Simulation summary

tetragonal HfN8Si5 (I-4) was studied in PBE (remark: doubtful), where its hole mass (harmonic mean over directions) equals 1.923 m_e.

tetragonal ordered Sn0.25Si0.75 (P-4m2) ((001) plane strained biaxially by +3%, remaining dimensions unchanged) was studied in PBE, where its mean distance to the nearest neighbour equals 2.506 Å, its shortest distance from Sn to its first shell of neighbours equals 2.627 Å and its longest distance from Sn to its first shell of neighbours equals 2.627 Å.

alpha-quartz silica (+1% axial strain in the [11-20] direction) was studied in non-SCC DFTB (tight binding), where its volume equals 12.4 Å³/atom. In the lab, unstrained SiO2 (P3221) shows a volume of 13.03 Å³/atom (diffraction).

Within SevenNet-0 (machine-learned potential), cubic antiperovskite AsCa3N (at the lattice parameters of Ca3NP) (remark: without LO-TO splitting) is found to have a top optical phonon of 336 cm-1.